Calculated properties

1T-tantalum diselenide
functional: rev-vdW-DF2
atomic volume: 21.8 Å³/atom
lab value: TaSe2 (P63/mmc): volume 21.75 Å³/atom (diffraction)

hexagonal Ti3Bi (space group No. 194), -2% equibiaxial strain in (0001)
functional: PBE
strain perpendicular to the (0001) plane: 1.641 %

Cu2InGaO4 (space group Imm2)
functional: r2SCAN
remark: doubtful
hole effective mass (harmonic mean over directions): 3.082 m₀

ScGe2SbSe5 (space group P3m1), -2.25% biaxial strain in the (0001) plane
functional: rev-vdW-DF2
lattice parameter along the a axis: 3.871 Å
unit-cell parameter c: 16.25 Å
theoretical density: 5.563 g/cm³
average nearest-neighbour interatomic distance: 2.721 Å
shortest Sb–neighbor distance in the first coordination shell: 2.752 Å
largest Sb–ligand distance in the first coordination shell: 3.056 Å

Pt3Al7 (space group Im-3m)
functional: r2SCAN
remark: doubtful
N(E) within ~0.4 eV of E_F: 0.236 states/eV per atom

half-Heusler TaFeSb
functional: PET-OMat-S (machine-learned potential)
lowest zone-center optical phonon frequency (negative if imaginary): 173.5 cm-1

Sn2HfTiO6 (space group Amm2), +1.2% uniaxial strain along [001]
functional: PBEsol
hole effective mass (harmonic mean over directions): 0.488 m₀
strain energy per atom: 0.551 meV/atom
uniaxial stress σ (positive in tension): 1.365 GPa

orthorhombic InAgO (space group No. 67)
functional: PBEsol
theoretical density: 7.343 g/cm³
average nearest-neighbour interatomic distance: 2.148 Å
cell length b: 8.672 Å

tetragonal ordered Sn0.5Si0.5O2 (space group No. 109)
functional: PBEsol
θ_D from the mean sound velocity: 598.9 K

tetragonal CaZrO3 (calcium zirconate) (space group No. 99), lattice fixed to that of PbZrO3
functional: mBJ
calculated min. direct gap: 4.699 eV

monoclinic W4Mo2Ir3Ag3 (space group No. 6)
functional: optB88-vdW
remark: doubtful: it includes the strain energy of another functional's geometry
E_f: 0.22 eV atom⁻¹

orthorhombic BiInO3 (bismuth indate) (space group No. 62), +3% (001) biaxial strain, out-of-plane dimension fixed
functional: PBE
calculated VBM–CBM gap: 2.09 eV

orthorhombic In3Na5O4 (space group No. 25)
functional: PBE
N(E) within ~0.4 eV of E_F: 0.132 states/eV per atom

delta-TiCu
functional: PBEsol
atomic volume: 13.7 Å³/atom
lab value: volume 14.08 Å³/atom (diffraction)

tetragonal CuSiP2 (space group No. 122), +2.4% equibiaxial strain in (001)
functional: PBE
strain perpendicular to the (001) plane: -2.920 %

cubic Ti (titanium) (space group No. 229)
functional: GFN1-xTB (tight binding)
atomic volume: 17.7 Å³/atom
lab value: volume 17.68 Å³/atom (298 K, diffraction)

orthorhombic ordered Ge0.875Si0.125 (space group No. 25), -3% equibiaxial strain in (100)
functional: PBEsol
largest Si–ligand distance in the first coordination shell: 2.404 Å
strain perpendicular to the (100) plane: 1.811 %

montroydite (HgO) (space group Pnma), +2.25% shear strain between [001] and [100]
functional: PBEsol+D3(BJ)
remark: doubtful
CBM effective mass: 1.31 m₀

Cr3Si-type trimolybdenum silicide
functional: PBEsol
E_f: -0.37 eV atom⁻¹
lab value: formation enthalpy -0.293 eV/atom

hexagonal GdCuAl (space group No. 194)
functional: PBEsol
magnetization M: 2.44 μB/atom
lab value: GdCuAl (Fe2P type, P-62m): saturation moment per atom 2.33 μB (printed per rare-earth atom)

SrCaRu2O6 (space group I-42m), at 12 GPa
functional: PET-OMat-S (machine-learned potential)
atomic volume: 11.3 Å³/atom

ZrSnTe4, sheet, +1.6% uniaxial strain along a shortest lattice vector
functional: LDA
transverse in-plane strain ε_trans: -0.395 %

PbAsO3 (space group Fm-3m), at 2 GPa
functional: PBEsol
lattice parameter along the a axis: 7.879 Å
theoretical density: 8.967 g/cm³
average nearest-neighbour interatomic distance: 2.073 Å
shortest Pb–neighbor distance in the first coordination shell: 2.787 Å
largest Pb–ligand distance in the first coordination shell: 2.787 Å
relative volume change: -1.181 %

orthorhombic HfMoTiO6 (space group No. 44)
functional: PBE
remark: doubtful
CBM effective mass: 2.96 m₀

hexagonal Mo (molybdenum) (space group No. 194)
functional: PBE
N(E) within ~0.2 eV of E_F: 1.342 states/eV per atom
mean Fermi velocity ⟨v_F⟩: 4.959 10⁵ m/s
ΔE vs. BCC: 427.6 meV/atom

orthorhombic HfCrTiN3 (space group No. 44)
functional: PBE
theoretical density: 8.695 g/cm³
average nearest-neighbour interatomic distance: 2.116 Å
lattice parameter along the a axis: 3.073 Å
cell length b: 4.367 Å
unit-cell parameter c: 9.118 Å
average of the 6 shortest interatomic distances from the Cr site: 2.149 Å

tetragonal ordered Cd0.5Hg0.5O (space group No. 123), -1.5% equibiaxial strain in (001)
functional: PBE
N(E) within ~0.2 eV of E_F: 0.163 states/eV per atom
mean Fermi velocity ⟨v_F⟩: 3.583 10⁵ m/s
strain energy per atom: 1.902 meV/atom
mean biaxial stress (tension positive): -1.601 GPa

orthorhombic MgZn2O3 (space group No. 36), +1.5% shear deformation between [010] and [100]
functional: RPBE
CBM effective mass: 0.25 m₀

cubic KRe2S6 (space group No. 227)
functional: PW91
calculated VBM–CBM gap: 0.00 eV

tetragonal LuTaO4 (lutetium tantalate) (space group No. 115)
functional: GW (G0W0@PBE)
remark: doubtful
calculated min. direct gap: 2.701 eV

CaPbTi2O6 (space group P4mm)
functional: SCAN
calculated VBM–CBM gap: 2.17 eV

rock-salt barium telluride, [001] axis strained uniaxially by +3.6%
functional: GW (G0W0@PBE)
calculated VBM–CBM gap: 2.53 eV